Computed values

compound; space group; system; method; remark; result; experiment
Sr4Sb6O19; I41/amd; -; r2SCAN; -; atomic volume 14.6 Å³ per atom; -
tetragonal Co3RuPd2; P4/mmm; -; r2SCAN; -; "rigidity modulus 88 GPa; E 230 GPa"; -
tetragonal K3CuO2; P41212; -; r2SCAN; -; atomic volume 20.5 Å³ per atom; -
CuAu-ordered AgInSe2; -; -; r²SCANh; -; atomic volume 27.9 Å³ per atom; AgInSe2 (I-42d): volume 27.00 Å³/atom (diffraction)
orthorhombic Mg4AgP3 (100); Imm2; -; r2SCAN; -; surface energy γ 0.76 J/m^2; -
wurtzite-derived CdGeN2; -; -; HSE06; -; "theoretical minimum direct energy gap 2.28 eV; theoretical energy gap including spin-orbit interaction 2.28 eV"; -
rhombohedral Cs3Sc8Th3Se16; R-3m; -; PBEsol; -; "mass per unit volume 5.72 g cm⁻³; decomposition energy ΔEd (compound minus competing phases) 34 meV atom⁻¹; Fermi-level density of states 0.43 per eV per atom"; -
hexagonal UCoGeH2 (11-24); P63/mmc; -; PBEsol; -; surface energy γ 1.78 J/m^2; -
Mo4Pd3Au; P4mm; -; PBEsol; -; magnetic moment per atom 0.00 μ_B/atom; -
orthorhombic Li2Sr3B26; Cmmm; compare: mixture; PBEsol; -; "GGA-PBEsol atomic volume 9.65 Å³ per atom; PBEsol formation energy -0.325 eV per atom"; -
hexagonal Hf10Ga3Sn2C6; P-6m2; -; r2SCAN; -; "mass per unit volume 11.23 g cm⁻³; decomposition energy ΔEd (compound minus competing phases) 35 meV atom⁻¹; cohesion energy 6.77 eV per atom; Fermi-level density of states 0.23 per eV per atom"; -
orthorhombic Cs2TiO3; Cmcm; -; HSE06; -; atomic volume 23.6 Å³ per atom; -
orthorhombic La2N3; Cmcm; -; r2SCAN; -; atomic volume 16.6 Å³ per atom; -
hexagonal Ca2La3Si3; P63/mcm; -; PBEsol; the magnetic order is undecided; "largest local moment 0.05 Bohr magnetons; volume magnetization μ0M 0.03 T; absolute DOS spin polarization at EF 13 %"; -
monoclinic Mo3Ni20B6 (101); C2/m; without spin polarization; r2SCAN; -; surface energy γ 2.55 J/m^2; -
trigonal Ca2Sc2O5; P-3m1; -; r²SCAN+rVV10; -; incompressibility 107 GPa; -